DFT results

[LDA] rock-salt germanium telluride, external pressure of 4 GPa: cell volume per atom = 23.5 Å³/atom [measured: GeTe (Fm-3m) at ambient pressure: volume = 27.27 Å³/atom (diffraction)]
[r2SCAN] rhenium boride Re3B [Cmcm], -1.5% equibiaxial strain in (001): electronic DOS in a window of about ±0.2 eV centered on the Fermi energy = 0.539 states/eV per atom, mean in-plane stress (negative in compression) = -9.098 GPa
[SevenNet-l3i5 (machine-learned potential)] L12 Ga3Sc [Pm-3m], at the lattice parameters of ScAl3: bulk modulus B_0 = 69 GPa
[PBE] L10 MnPd [P4/mmm]: cell parameter a = 2.848 Å, lattice parameter c = 3.655 Å, ρ = 9.035 g cm⁻³, mean nearest-neighbor separation = 2.720 Å, shortest bond length from Mn to its first coordination sphere = 2.720 Å, maximum distance from Mn to its first-shell neighbors = 2.848 Å [measured: a = 2.877, c = 3.585 Å (diffraction)]
[PBEsol] wurtzite silicon carbide: m_e* = 0.35 m_e [measured: SiC (phase not stated): electron mass = 0.6 m_e (mean value)]
[PET-MAD-S 1.6+D3(BJ) (machine-learned potential)] rock-salt zinc oxide [Fm-3m], (001) in-plane biaxial strain of +1%, no out-of-plane cell relaxation: strain energy = 2.364 meV atom⁻¹, mean in-plane stress (negative in compression) = 3.813 GPa
[SCAN] B2 AuZn [Pm-3m] (remark: without LO-TO splitting): maximum zone-center phonon frequency (no LO-TO splitting) = 136 cm^-1
[r2SCAN] CNNb2 [C2/m]: electronic DOS in a window of about ±0.4 eV centered on the Fermi energy = 0.340 states/eV per atom